Simulation summary

When ordered Sc0.5In0.5N (P3m1) (-2% (0001) biaxial strain) is calculated with HSEsol, the calculated bandgap is 2.45 eV.
When Ge5Si3 (Cm) (-4.5% biaxial strain in the (001) plane, other dimensions held) is calculated with GGA-PBE, the calculated bandgap is 0.00 eV.
When a sheet of Bi2S3 is calculated with HSE06@PBE, the calculated bandgap is 1.70 eV.
When InGaSeTe (C2) is calculated with GGA-PBE, the calculated bandgap is 0.46 eV.
We ran GGA-PBEsol on ordered Ge0.5Si0.5O2 (P-6m2) and found that its calculated bandgap is 4.13 eV.
When TiIrBr6 (C2) is calculated with HSE, the calculated bandgap is 2.34 eV.
We ran PW91 on Ag (Fm-3m) (at 6 GPa) and found that its calculated bandgap is 0.00 eV. In experiments on Ag (Fm-3m) at ambient pressure, the band gap is 0 eV (a metal, no gap).
When Ge3Si3N8 (C2) (+2.4% uniaxial strain along [100]) is calculated with HSE06@PBE, the calculated bandgap is 4.06 eV.
We ran HSEsol on Ga2Al2As3Bi (Pm) (+1% uniaxial strain along [100]) (remark: doubtful: the step to a band edge, which was taken from another method's bands, may not hold here) and found that its calculated bandgap is 0.00 eV.
We ran DFT-LDA on Cr6Cu2CN (Fm-3m) (+2.4% biaxial strain in the (111) plane) and found that its calculated bandgap is 0.00 eV.
We ran HSE on La3ScO6 (R3) and found that its calculated bandgap is 5.59 eV.
When moschelite (HgI) (I4/mmm) (+1.5% uniaxial strain along [100], other dimensions held) is calculated with rev-vdW-DF2, the calculated bandgap is 1.29 eV. Experimentally, HgI (I4/mmm) has a band gap of 2.37 eV (at 300 K, by optical absorption, on a single crystal).
We ran SCAN on Ta2NbWC4 (P-6m2) (-3% (0001) biaxial strain) and found that its calculated bandgap is 0.00 eV.
When rutile GeO2 (under 9 GPa pressure) is calculated with DFT-LDA, the calculated bandgap is 1.94 eV. In the lab, GeO2 (rutile, P42/mnm) at ambient pressure shows a band gap of 4.68 eV (10 K, optical absorption).
When marcasite-type FeSe2 (Pnnm) (-1% biaxial strain in the (010) plane) is calculated with LDA+U, the calculated bandgap is 0.88 eV. In experiments on unstrained FeSe2 (orthorhombic, Pnnm), the band gap is 1.0 eV.
We ran GW (G0W0 from PBE) on zinc blende GaP (-1.2% (001) biaxial strain) and found that its calculated bandgap is 2.07 eV. Measurements on unstrained GaP (F-43m) find a band gap of 2.27 eV.
We ran HSE06@PBE on ordered Ga0.75In0.125Al0.125N (P-42m) (+0.5% (001) biaxial strain) and found that its calculated bandgap is 2.76 eV.
When ordered ZnS0.5Te0.5 (P-4m2) is calculated with HSE06@PBE, the calculated bandgap is 1.72 eV. In the lab, ZnS0.5Te0.5 (alloy) shows a band gap of 2.36 eV.
We ran LAK on rutile MoO2 (P42/mnm) and found that its calculated bandgap is 0.00 eV.
We ran PBE0@PBE on ordered W0.5Mo0.5O3 (P4mm) (+1.2% (001) biaxial strain) and found that its calculated bandgap is 2.39 eV.
When Ni2MnTl (Fm-3m) is calculated with r²SCAN, the calculated bandgap is 0.00 eV.
We ran GW (G0W0 from PBE) on 2H-SnS2 (ε_biax = -3.6% in the (0001) plane, all other strains zero) and found that its calculated bandgap is 2.10 eV. When unstrained SnS2 (P-3m1) is measured, the band gap is 2.2 eV (298 K, direct).
We ran HSE on a sheet of NiI2 and found that its calculated bandgap is 2.44 eV.
We ran r2SCAN+D3(BJ) on cinnabar-type HgSe (+4.5% (10-10) biaxial strain) and found that its calculated bandgap is 1.16 eV. Measurements on unstrained HgSe (F-43m) find a band gap of 0.0 eV (zero-gap material).